Computed values

Within G0W0 with the Bethe-Salpeter equation (from r2SCAN), cubic CaIn2O4 (calcium indium oxide) (Fd-3m) is found to have a calculated optical bandgap at the G0W0/BSE level of 3.69 eV, a lowest direct exciton energy (G0W0+BSE) of 3.69 eV and a calculated Eb of the optical-gap exciton of 0.30 eV. In experiments on CaIn2O4 (orthorhombic, Pnma), the band gap is 3.88 eV (powder, diffuse reflectance).

trigonal yttrium oxide fluoride was studied in G0W0 with the Bethe-Salpeter equation (from r2SCAN), where its calculated optical bandgap at the G0W0/BSE level equals 6.43 eV, its lowest direct exciton energy (G0W0+BSE) equals 6.43 eV and its calculated Eb of the optical-gap exciton equals 1.21 eV. In experiments on YOF (R-3m), the band gap is 7.2 eV (powder).

Within G0W0 with the Bethe-Salpeter equation (from r2SCAN), fluorite-type BaBr2 (Fm-3m) (remark: estimated for the indirect exciton, with the direct one at 6.57 eV) is found to have a calculated optical bandgap at the G0W0/BSE level of 6.32 eV.